First-principles data

Er2HfO4Br2 in Ccce
functional: PBE
formation energy: -3.07 eV/atom

Li2TiS3 in C2/m
functional: PBE
formation energy: -1.36 eV/atom

Cs4SiSe4 in I-42m, No. 121
functional: PBE
formation energy: -1.06 eV/atom

RhAl2 in Fm-3m, No. 225
functional: PBE
formation energy: -0.67 eV/atom

Mg2TiO3(TeO3) in P-3, No. 147
functional: r2SCAN+rVV10
formation energy: -2.61 eV/atom

KLaNiO3 in P4/mmm
functional: r2SCAN+U
formation energy: -2.20 eV/atom

Li3CrN3 in C2221, No. 20
functional: r²SCAN
formation energy: -0.61 eV/atom

PbMgBr4 in C2/m, No. 12
functional: r2SCAN+rVV10
formation energy: -1.33 eV/atom

Ca2Zn15Ge2 in R-3m, No. 166
functional: r²SCAN
formation energy: -0.17 eV/atom

MnCoPtSi in F-43m
functional: r²SCAN
formation energy: -0.51 eV/atom

Ti3O in Cmmm, No. 65
functional: r²SCAN
formation energy: -1.53 eV/atom

LaCN2 in R-3m, No. 166
functional: r2SCAN+rVV10
formation energy: -0.79 eV/atom

Mn2CoP2 in P-4m2, No. 115
functional: r²SCAN
formation energy: -0.56 eV/atom

Cs2Sn5S11 in P1, No. 1, non-spin-polarized
functional: r²SCAN
formation energy: -0.66 eV/atom

Na3AgFe2O6 in C2/m, No. 12
functional: r2SCAN+U
formation energy: -1.44 eV/atom

SrLa2Hg6 in P6/mmm, No. 191
functional: r²SCAN
formation energy: -0.57 eV/atom

CoF3 in R-3c, No. 167
functional: r²SCAN
formation energy: -2.16 eV/atom
measured: formation enthalpy = -790 kJ/mol (298 K)

LuU2SbO4 in P4/mmm, No. 123
functional: r²SCAN
formation energy: -3.05 eV/atom

LiNiO2 in C2/m, No. 12
functional: r2SCAN+rVV10
formation energy: -1.58 eV/atom
measured: LiNiO2 (R-3m): formation enthalpy = -593.2 kJ/mol (powder, 298 K, high-temperature oxide melt drop solution calorimetry)

ScMnBe4 in F-43m, No. 216
functional: r²SCAN
formation energy: -0.17 eV/atom

K2AgInF6 in R-3, No. 148
functional: r²SCAN
formation energy: -2.60 eV/atom

ScPtAs in P63mc, No. 186
functional: r²SCAN
formation energy: -1.18 eV/atom

RePt8Pb in P4/m
functional: PBE
formation energy: 0.01 eV/atom

VO2 in Fd-3m
functional: PBE
formation energy: -2.37 eV/atom
measured: VO2 (α): formation enthalpy = -715.5 kJ/mol, or -2.4718 eV/atom (298 K)

Ta5Ge4 in I4/m, No. 87
functional: r²SCAN
formation energy: -0.11 eV/atom

KBiO2 in C2/c, No. 15
functional: HSE06
formation energy: -1.32 eV/atom

YCd in Cmcm
functional: r²SCAN
formation energy: -0.34 eV/atom

LiF in Amm2, No. 38
functional: r²SCAN
formation energy: -3.12 eV/atom
measured: LiF (rock-salt, Fm-3m): formation enthalpy = -146.3 kcal/mol

Li2CrF4 in C2/m
functional: r²SCAN
formation energy: -2.95 eV/atom

LiGd2ZnAl2 in C2/m, No. 12
functional: r²SCAN
formation energy: -0.36 eV/atom

Bi2(PO4)Cl3 in P21/m
functional: r2SCAN+rVV10
formation energy: -1.71 eV/atom

LiMnSb in P4222, No. 93
functional: r2SCAN+rVV10
formation energy: -0.44 eV/atom